First-principles data

At the PET-OMat-S (machine-learned potential) level, orthorhombic AlCuLa (#44) shows an incompressibility of 46 GPa. At the PBEsol level, cubic F6InNb (#225) shows a static dielectric constant κ of 8.6. At the PBEsol+DMFT level, LaAuCo2 (R3m) shows a largest screened d-shell local moment in the paramagnetic phase of 0.921 Bohr magnetons, a largest instantaneous d-shell magnetic moment of 1.643 Bohr magnetons and a quasiparticle mass renormalization of 2.537. In experiments on unstrained SiO2 (C2221), the volume is 15.08 Å³/atom (diffraction). According to PET-OMat-S (machine-learned potential), orthorhombic tridymite (silicon(IV) oxide) (#20) (ε_biax = +0.5% in the (001) plane) has an average volume per atom of 15.8 A^3/atom. At the DSH level, 3R-copper aluminum dioxide shows a theoretical energy band gap of 4.24 eV. At the PBEsol level, Y2Sb (P4/nmm) shows an elastic stiffness constant C33 of 156.2 GPa, an elastic stiffness constant C44 of 34.74 GPa, a Drude plasma energy ħω_p averaged over directions of 2.987 eV, a basal-plane Drude plasma energy ħω_p of 3.496 eV, a c-axis Drude plasma frequency of 1.524 eV and a direction-averaged ρλ of 19.77 10⁻¹⁶ Ω m². According to PBEsol, tetragonal LaSiTa (#129) (at the lattice parameters of LaZrSi) has an average DOS within approximately ±0.2 eV of the Fermi level of 0.877 states/eV per atom, a Drude plasma energy ħω_p averaged over directions of 2.666 eV, a basal-plane Drude plasma energy ħω_p of 2.910 eV, a c-axis Drude plasma frequency of 2.096 eV, a direction-averaged ρλ of 23.27 10⁻¹⁶ Ω m² and a basal-plane resistivity scaling figure of merit (ρ0λ) of 20.02 10⁻¹⁶ Ω m². At the PET-MAD-S 1.6 (machine-learned potential) level, Fr2BaSrF6 (Fm-3m) (+2% biaxial strain in the (111) plane, other dimensions held) (remark: without LO-TO splitting) shows a highest phonon wavenumber at q = 0 (without LO–TO splitting) of 389 cm-1. According to vdW-DF-cx, tetragonal Ga3LaSc2 (#123) (ε_biax = +1.6% in the (001) plane) has an average volume per atom of 21.1 A^3/atom. At the HSE06 level, rhombohedral CGe3 (#166) (ε_biax = +0.8% in the (0001) plane) shows an average volume per atom of 17.4 A^3/atom. According to PBEsol, trigonal ordered Mg0.75Zn0.25O (#156) ([0001] axis strained uniaxially by -1%) has an energy relative to the unstrained structure of 0.667 meV/atom and a uniaxial normal stress (compression negative) of -1.506 GPa. At the PBEsol level, InGaN2 (Cm) (remark: without LO-TO splitting) shows a highest phonon wavenumber at q = 0 (without LO–TO splitting) of 638 cm-1. At the rVV10 level, monoclinic AlBiSe (#11) ([010] axis strained uniaxially by -2.4%) shows an average DOS within approximately ±0.2 eV of the Fermi level of 0.120 states/eV per atom, an energy relative to the unstrained structure of 3.213 meV/atom and a uniaxial normal stress (compression negative) of -1.036 GPa. In the lab, CuI (F-43m) shows a highest zone-centre phonon of 133 cm⁻¹ (single crystal, 80 K, Raman). According to HSE06+D3(BJ), orthorhombic copper monoiodide (CuI) (#67) (remark: without LO-TO splitting) has a highest phonon wavenumber at q = 0 (without LO–TO splitting) of 259 cm-1. At the r²SCAN level, Ba2LuPO6 (Fm-3m) (+1.6% biaxial strain in the (001) plane, other dimensions held) shows a lowest Γ-point phonon frequency excluding acoustic modes (imaginary reported as negative) of 131.8 cm-1, a direction-averaged optical dielectric constant of 4.155, a directionally averaged long-wavelength refractive index of 2.038 and a birefringence (ne − no) of -0.002. At the r²SCAN level, trigonal CNbZr (#156) shows a basal-plane resistivity scaling figure of merit (ρ0λ) of 8.571 10⁻¹⁶ Ω m² and an out-of-plane (c-axis) ρλ product of 9.900 10⁻¹⁶ Ω m². At the HSE03 level, tetragonal Co2GaY3 (#123) (ε_biax = -2.25% in the (001) plane) shows an average DOS within approximately ±0.2 eV of the Fermi level of 0.450 states/eV per atom, a spin polarization P close to the Fermi level of 2.16 %, a largest local spin magnetic moment μ_spin of 1.661 Bohr magnetons, an energy relative to the unstrained structure of 9.307 meV/atom and an average in-plane stress (tensile positive) of -3.058 GPa. At the PET-OMat-S (machine-learned potential) level, monoclinic Au9NiPt2 (#12) (ε_biax = +1.5% in the (001) plane) shows an energy relative to the unstrained structure of 2.989 meV/atom and an average in-plane stress (tensile positive) of 1.802 GPa. In experiments on unstrained BN (F-43m), the volume is 5.91 Å³/atom (diffraction). At the PET-MAD-S 1.6 (machine-learned potential) level, wurtzite boron nitride ([11-20] axis strained uniaxially by -1.2%) shows an average volume per atom of 5.8 A^3/atom. At the PET-OMat-S (machine-learned potential) level, rhombohedral Hg2S2Te3Zn3 (#160) (+1% equibiaxial strain in (10-10), other strain components zero) (remark: without LO-TO splitting) shows a highest phonon wavenumber at q = 0 (without LO–TO splitting) of 291 cm-1. At the r2SCAN+SOC level, triclinic AgGaMgSSe2 (#1) (remark: doubtful: it includes the strain energy of another functional's geometry) shows an E_f of -0.87 eV per atom. At the HSE06 level, tetragonal Au2BaP4 (#139) shows an incompressibility of 83 GPa. At the r²SCAN level, rhombohedral BaK2Mo2O8 (#166) ([1-100] axis strained uniaxially by +1%) shows an energy relative to the unstrained structure of 0.209 meV/atom and a uniaxial normal stress (compression negative) of 0.403 GPa. At the PBEsol level, rhombohedral BiLu2O6Y (#146) (at the lattice parameters of Lu2BiSbO6) shows a theoretical minimum vertical band gap of 3.172 eV.